Calculated properties

PBEsol0 predicts that Cs₂KIrO₆ (Fm-3m) has a calculated Eg (direct) of 2.221 eV. r2SCAN+D3(BJ) predicts that RuSe₂ (C2/m) has a calculated Eg (direct) of 0.323 eV. HSE12s gives Sr₂Zn₂BiSbF₂ (P4mm) (using the Ba₂Zn₂BiSbF₂ cell parameters) a calculated Eg (direct) of 0.298 eV. B3PW91 predicts that TlPSSe₂ (Immm) has a calculated Eg (direct) of 2.580 eV. DFT (PBEsol) gives RbNaMgO₂ (C2/c) (-1.5% biaxial strain parallel to (001)) a calculated Eg (direct) of 2.756 eV. PBE0 predicts that ordered Cs₀.₅K₀.₅Ga₀.₅In₀.₅Cl₃ (R3) has a calculated Eg (direct) of 3.738 eV. GW (G0W0@r2SCAN) gives Rb3NbSeTe3 (R3m) (-1.2% biaxial strain in the (0001) plane) a calculated Eg (direct) of 2.609 eV. HSE06 hybrid DFT predicts that Li2CdSnS4 (I-42m) has a calculated Eg (direct) of 2.983 eV. In experiments on Li2CdSnS4 (Pmn21), the band gap is 3.26 eV (powder, diffuse reflectance).